compound & symmetry & system & measured & functional & remark & result \\
\hline
willemite-II trisilicon tetranitride & - & Ga dopant on a Si site, 1 out of 12 & - & PBE & - & total spin moment per cell 0.982 μ_B; max. atomic spin moment ms 0.037 μ_B \\
OsAl2 & I4/mmm & under -1.6% of biaxial strain in the (001) plane & unstrained OsAl2 (I4/mmm): a = 3.162, c = 8.302 Å & PBE & - & lattice constant a 3.133 angstrom; cell length c 8.440 angstrom \\
WMoSi4 & P4/mmm & (110) surface, 4.5 Å film & - & SevenNet-l3i5 (machine-learned potential) & - & surface energy 1.39 J m⁻² \\
Li3NbTe4 & P-43m & - & - & TPSS & - & mean atomic volume 37.7 Å³ per atom \\
zinc-blende AlP & F-43m & neutral P vacancy, 54-atom cell, P-rich & - & LDA & doubtful: it includes the strain energy of another functional's geometry & formation energy 4.27 eV \\
WO3 (tungstia) & Cmcm, no. 63 & neutral O monovacancy (next to 1 W), 32-atom host supercell & undoped WO3 (phase not stated): band gap = 2.8 eV (indirect, approximate) & PBEsol & - & calculated widest DOS gap near the Fermi level EF 0.858 eV; calculated energy gap between occupied and unoccupied states 0.000 eV \\
Al2Ga2SbAs3 & Cmm2 & - & - & MACE-MPA-0+D3(BJ) (machine-learned potential) & - & polycrystalline longitudinal elastic wave velocity vl 4.910 km s⁻¹; isotropic aggregate VS 2.579 km s⁻¹; elastic Debye temperature θD 297.1 K \\
wurtzite copper monochloride & - & - & CuCl (F-43m): formation enthalpy = -137.2 kJ/mol & SevenNet-l3i5 (machine-learned potential) & - & enthalpy of formation -0.42 eV/atom \\
ZnCo2S4 & I41/amd, no. 141 & - & - & HSE06 & - & calculated widest DOS gap near the Fermi level EF 1.684 eV; calculated energy gap between occupied and unoccupied states 1.684 eV \\
osbornite (titanium(III) nitride) & - & (001) surface plane, 8.3-Å-thick slab & TiN (Fm-3m): work function = 4.7 eV & r2SCAN & - & work function 2.56 eV \\
YAu4In & F-43m, no. 216 & - & - & PBE & - & density of states within about 0.4 eV of the Fermi energy 0.235 states/eV per atom \\
brucite MgH2O2 & P-3m1 & sheet, 3 layers & - & PBE+D3 & - & conduction band minimum below the vacuum level 0.35 eV \\
NiAs2 (nickel diarsenide) & - & (111)-oriented film, approximately 10 Å thick, with Bi on the outermost As sites & - & PBEsol & - & calculated E_gap 0.00 eV \\
CaPbF4 & P21/m & O substituting for F (site 1 of 4), 12.5% O & - & r2SCAN+D3(BJ) & - & total spin moment per cell 1 μ_B; max. atomic spin moment ms 0.340 μ_B \\
SiSe2 (silicon(IV) selenide) & Ibam, no. 72 & Cl dopant on a Se site, doped with 25% chlorine & undoped SiSe2 (phase not stated): band gap = 2.4 eV & PBE & - & calculated widest DOS gap near the Fermi level EF 0.750 eV; calculated energy gap between occupied and unoccupied states 0.396 eV \\
WMo(110) surface & Cmme, no. 67 & 5.1-Å-thick slab & - & PBE+rVV10L & doubtful: it includes the strain energy of another functional's geometry & surface energy 3.51 J m⁻² \\
gamma′-TiNi3(111) surface & - & 8.2-Å-thick slab & - & r2SCAN & - & average nearest-neighbour interatomic distance 2.461 angstrom; extent of the slab's atomic coordinates along the surface normal 6.107 angstrom; closest atom–atom distance 2.427 angstrom \\
CdSnO3 (cadmium metastannate) & R32, no. 155 & neutral Sn monovacancy, 30-atom host supercell & - & r2SCAN & doubtful & calculated energy gap between occupied and unoccupied states 0.308 eV \\
WMoGe2Si2 & Amm2, no. 38 & - & - & PBE & - & lattice constant a 4.640 angstrom; lattice parameter b 4.647 angstrom; cell length c 8.076 angstrom; density 9.177 g/cc; average nearest-neighbour interatomic distance 2.648 angstrom; closest atom–atom distance 2.643 angstrom \\
HfZr4 & P-6m2, no. 187 & - & - & PBEsol & - & density of states within about 0.4 eV of the Fermi energy 1.130 states/eV per atom; G_VRH 41.50 GPa; modulus of elasticity (Hill average) 109.8 GPa; elastic stiffness coefficient c11 161.5 GPa; elastic stiffness coefficient c12 66.60 GPa; elastic stiffness coefficient c13 71.27 GPa \\
Si2N2O (disilicon dinitride oxide) & Cmc21, no. 36 & B dopant on a Si site, 1 out of 12 & - & PET-OMat-S (machine-learned potential) & - & substitutional energy 2.01 eV \\
Mg2ZnO3(010) surface & C2/m, no. 12 & 13.6-Å-thick slab & - & PBE+D3(BJ) & - & conduction band minimum below the vacuum level 3.75 eV \\
Hf2TaNb2CN4 & Cm & - & - & PBEsol & doubtful: the cell and its end members may not have kept one structure & ΔE_mix vs. Cm Hf2Nb3CN4 and Cm Hf2Ta3CN4 -9.501 meV/atom \\
ZnCr2O4 (zinc chromite) & I41/amd, no. 141 & - & - & r2SCAN & - & max. atomic spin moment ms 2.832 μ_B \\
Nb2CN(001) surface & Pmmn, no. 59 & 18.8-Å-thick slab & - & PBEsol & - & density of states within about 0.2 eV of the Fermi energy 0.418 states/eV per atom \\
NaTlO2 & R-3m, no. 166 & Cl dopant on an O site, 1 out of 14 & - & r2SCAN & - & lattice constant a 3.431 angstrom; cell length c 16.71 angstrom; mean distance between the dopant and its 6 nearest neighbours 2.676 angstrom; atomic volume change ΔΩ/Ω0 5.749 % \\
TiNbH4 & R-3m, no. 166 & Zr dopant on a Ti site, 1 out of 4 & - & PET-OMat-S (machine-learned potential) & - & substitutional energy -0.13 eV \\
SiSeS & - & isolated sheet & - & PET-OMAD-S (machine-learned potential) & - & maximum zone-centre vibrational frequency of the computational cell 567.0 cm⁻¹; mixing energy relative to isostructural SiS2 and SiSe2 sheets 3.776 meV/atom \\
ZnSiN2 (zinc silicon nitride) & R3m, no. 160 & (11-20) surface plane, 6.1-Å-thick slab & - & PBE & - & VBM depth below vacuum 5.63 eV \\
2H-carborundum & - & Sb dopant on a C site, 1 out of 24 & undoped SiC (P63mc): band gap = 3.33 eV (optical) & r2SCAN & - & calculated widest DOS gap near the Fermi level EF 2.075 eV; calculated energy gap between occupied and unoccupied states 0.000 eV \\
Be3ZnSTe2Se & Cm, no. 8 & - & - & PBE & - & mean atomic volume 20.7 Å³ per atom \\
HgTl2C2 & P-3m1, no. 164 & - & - & WC & - & density of states within about 0.4 eV of the Fermi energy 0.519 states/eV per atom \\